| crystal | symmetry | case | measured | method | remark | result |
|---|---|---|---|---|---|---|
| polar orthorhombic (Pca21) HfO2 with Y on 12.5% of the cation sites and compensating vacancies on 3.12% of the O sites, with the dopants clustered on neighbouring sites | - | stress-free, Hf28Y4O62 cell | - | DFT-r2SCAN | not checked against measurements | cell parameter a 5.251 Å; cell length b 5.075 Å; unit-cell dimension along the c axis 5.119 Å |
| rock salt AlN with compensating vacancies on 4.17% of the cation sites and compensating vacancies on 4.17% of the N sites | - | stress-free, Al46N46 cell | - | DFT-PBEsol | - | cell parameter a 4.057 Å |
| LaZn2 | Imma, no. 74 | axes a < c < b | a = 4.677, b = 7.615, c = 7.749 Å (diffraction, on the paper's own axes) | DFT-r2SCAN | - | unit-cell edge length a 4.673 Å; unit cell dimension b 7.614 Å; length of lattice vector c 7.459 Å |
| vacancy-compensated Ge-doped Zn0.67Mg0.33O in the layered hexagonal phase, kept flat, with 2.08% Ge and 2.08% vacancies per cation site | - | stress-free, one quasi-random Zn30Mg16GeO48 cell | - | r2SCAN+rVV10 | not checked against measurements | cell parameter a 3.438 Å; unit-cell dimension along the c axis 4.328 Å |
| SrPdTl2 | Cmcm | axes a < c < b | a = 4.496, b = 11.008, c = 8.148 Å (273 K, diffraction, on the paper's own axes) | DFT-r2SCAN | - | unit-cell edge length a 4.460 Å; unit cell dimension b 11.203 Å; length of lattice vector c 8.282 Å |
| w-AlN:Gd with Gd at 16.7% of cation sites | - | (0001) film at -2% biaxial strain, one quasi-random Al40Gd8N48 cell | - | DFT-r2SCAN | not checked against measurements | cell parameter a 3.168 Å; unit-cell dimension along the c axis 5.190 Å |
| LaCu2 | P6/mmm, no. 191 | - | a = 4.346, c = 3.807 Å (AlB2 type, X-ray powder diffraction) | DFT-PBEsol | - | unit-cell edge length a 4.268 Å; length of lattice vector c 3.769 Å |
| B3-type AlN with Dy at 4.17% cation-site occupancy | - | stress-free, one quasi-random Al46Dy2N48 cell | - | DFT (LDA) | not checked against measurements | cell parameter a 4.377 Å |